Simulation summary

- TaVO5 (P21/m): DFT-r2SCAN electron band mass 2.82 m_0
- Sr2IrNiO6 (I4/m), at 4 GPa: DFT-PBE density of states at the Fermi level 0.141 states/eV per atom, largest local magnetic moment (spin contribution) 1.665 μB
- Si2CGe (Pmm2): DFT-PBE volume per atom 15.8 Å^3/atom
- CuNiRh2F12 (P-1): DFT-PBE volume per atom 12.6 Å^3/atom
- Ba4PbSn5O15 (P4/mmm), -2% biaxial strain in the (001) plane: DFT-PBE theoretical bandgap energy 0.78 eV
- TiFeTe4 (P2/m): DFT-HSE06 (remark: not the ground state) net spin moment 0.39 Bohr magnetons per atom
- ThSbTe (P4/nmm), -2% biaxial strain in the (100) plane: SevenNet-0 (machine-learned potential) elastic strain energy 4.805 meV/atom, mean in-plane stress σ∥ (positive = tensile) -1.324 GPa
- PbHg2SeTe2 (Imm2): DFT-PBEsol volume per atom 36.1 Å^3/atom
- VOCl (vanadium(III) oxychloride), freestanding sheet, +1% biaxial strain in its plane: vdW-DF-C09 net spin moment 0.67 Bohr magnetons per atom
- Na4GeO3 (Cc): DFT-PBEsol direction-averaged hole mass mh (harmonic mean) 1.799 m_0
- In4Se3S (Pm-3m), +3% uniaxial strain along [111], other dimensions held: DFT-PBEsol (remark: without LO-TO splitting) ω_max(Γ) 146 cm^-1
- AuScAg2 (Fm-3m), on the lattice of AuScZn2: DFT-PBE N(E) within ~0.2 eV of EF 0.615 states/eV per atom, Fermi velocity averaged over the Fermi surface 5.549 10⁵ m/s
- NaLaTi2O6 (sodium lanthanum titanate) (I-42m), -1.2% biaxial strain in the (100) plane: rSCAN theoretical minimum vertical band gap 2.411 eV
- In5PAs4 (R3m): PBE0 theoretical bandgap energy 0.92 eV
- Cs2IrCl6 (cesium hexachloroiridate(IV)) (Fm-3m): DFT-PBEsol N(E) within ~0.2 eV of EF 0.743 states/eV per atom, spin polarization near EF -82.25 %, largest local magnetic moment (spin contribution) 0.581 μB
- HfTiNbN3 (P-3m1): DFT-PBEsol formation energy -1.70 eV/atom
- 1T-titanium diselenide, +2% biaxial strain in the (0001) plane: PBE+D3(BJ) N(E) within ~0.2 eV of EF 0.304 states/eV per atom, Fermi velocity averaged over the Fermi surface 3.733 10⁵ m/s, elastic strain energy 6.231 meV/atom, mean in-plane stress σ∥ (positive = tensile) 2.625 GPa
- trigonal barium disilicide (P-3m1): DFT-PBEsol volume per atom 24.6 Å^3/atom; vs expt.: volume 25.20 Å³/atom (diffraction)
- Cd3S2Te (P3m1): Stillinger-Weber (force field) volume per atom 27.6 Å^3/atom
- Mg2SnGeO6 (Cm), -1.5% biaxial strain in the (100) plane: WC theoretical bandgap energy 0.29 eV
- MgCu2Zn3O6 (R3): DFT-PBE formation energy -1.26 eV/atom
- cubic SrVO3 (Pm-3m): SCAN (remark: doubtful) net spin moment 0.20 Bohr magnetons per atom
- Cd2PI (P3m1), -1.6% biaxial strain in the (0001) plane: DFT (LDA) (remark: without LO-TO splitting) ω_max(Γ) 308 cm^-1
- A15 Nb3Sb: DFT-PBE (remark: doubtful) N(E) within ~0.2 eV of EF 0.489 states/eV per atom
- δ-tungsten mononitride, -1.2% biaxial strain in the (0001) plane: DFT-PBE N(E) within ~0.2 eV of EF 0.519 states/eV per atom, Fermi velocity averaged over the Fermi surface 7.075 10⁵ m/s, elastic strain energy 5.473 meV/atom, mean in-plane stress σ∥ (positive = tensile) -7.349 GPa
- MgSiP2 (magnesium silicon phosphide) (I-42d), on the lattice of MgSiAs2: PBE0@PBE theoretical minimum vertical band gap 2.853 eV; vs expt.: unstrained MgSiP2 (chalcopyrite, I-42d): band gap 2.34 eV (UV-vis-NIR transmittance)
- HfSn2SiO8 (Pmmm), -2% biaxial strain in the (001) plane: SevenNet-0 (machine-learned potential) elastic strain energy 17.12 meV/atom, mean in-plane stress σ∥ (positive = tensile) -12.48 GPa
- hexagonal Laves phase YRu2: DFT-PBEsol volume per atom 17.2 Å^3/atom
- Rb2Cs2Se3S3 (Cm): DFT-PBE (remark: doubtful) direction-averaged hole mass mh (harmonic mean) 3.753 m_0
- InGa2N3 (P3m1): DFT (LDA) formation energy -0.53 eV/atom
- AgIO3 (P63): DFT-PBEsol electron band mass 0.91 m_0
- Li2TaNbO6 (R-3): vdW-DF-C09 volume per atom 10.6 Å^3/atom